First-principles data

WCS [Pmmn, orthorhombic]; r²SCAN+rVV10; formation energy: 0.19 eV/atom
LaMnCuGe2 [I-4m2, tetragonal]; DFT (r2SCAN); formation energy: -0.61 eV/atom
palmierite-type strontium orthovanadate; DFT (PBE); formation energy: -2.87 eV/atom
KNaHgTe2 [P2/m, monoclinic]; DFT (r2SCAN); formation energy: -0.84 eV/atom
Ca4Cu5O10 [C2/m, monoclinic]; DFT (r2SCAN); formation energy: -1.81 eV/atom
Hf6CuGa2 [P-62m, hexagonal]; DFT (r2SCAN); formation energy: -0.33 eV/atom
lanthanum oxyiodide (LaOI) [P4/nmm, tetragonal]; r²SCAN+D4; formation energy: -3.11 eV/atom
vanadium(II) chloride (VCl2) [Fd-3m, cubic]; r²SCAN+U; formation energy: -1.61 eV/atom [experimental value: VCl2 (P-3m1): formation enthalpy = -452 kJ/mol (298 K)]
NaTl2InF6 [R3]; PBE0; formation energy: -2.37 eV/atom
Co6Rh [R-3, rhombohedral]; DFT (r2SCAN); formation energy: 0.01 eV/atom
barium disilicide (BaSi2) [I4_1/amd, tetragonal], spin-restricted; DFT (r2SCAN); formation energy: -0.39 eV/atom [experimental value: BaSi2 (Pnma): formation enthalpy = -140 kJ/mol (powder, Knudsen effusion vapour pressures)]
calcium carbonate (CaCO3) [Pnma, orthorhombic]; DFT (r2SCAN); formation energy: -2.42 eV/atom [experimental value: formation enthalpy = -1207.4 kJ/mol (aragonite, 298 K)]
GdBi3O6 [P2_1/m, monoclinic]; r²SCAN+rVV10; formation energy: -1.91 eV/atom
manganese silicon nitride (MnSiN2) [I-42d, tetragonal]; DFT (r2SCAN); formation energy: -0.90 eV/atom
NaCoAs [P4/nmm, tetragonal]; DFT (PBE); formation energy: -0.33 eV/atom
Rb3Cr5O10 [Cm, monoclinic]; r²SCAN+rVV10; formation energy: -2.28 eV/atom
ordered K0.5Na0.5BO2 [P2_1/m, monoclinic]; hybrid DFT (HSE06); formation energy: -2.31 eV/atom
GdCo3Al2 [P6/mmm, hexagonal]; DFT (r2SCAN); formation energy: -0.29 eV/atom
Sr2Pt3O8 [R-3m, rhombohedral]; DFT (r2SCAN); formation energy: -1.49 eV/atom
Nb2RuB2 [P4/mnc, tetragonal]; DFT (r2SCAN); formation energy: -0.69 eV/atom
CaCrF4 [I4_1md, tetragonal]; DFT (PBE); formation energy: -3.02 eV/atom
RbTiF5 [R-3c, rhombohedral]; r²SCAN+U; formation energy: -3.51 eV/atom
Tl2Hg3Ge2Se8 [P222, orthorhombic]; r²SCAN+rVV10; formation energy: -0.34 eV/atom
ThCoIn [Pnma, orthorhombic], spin-restricted; DFT (r2SCAN); formation energy: -0.26 eV/atom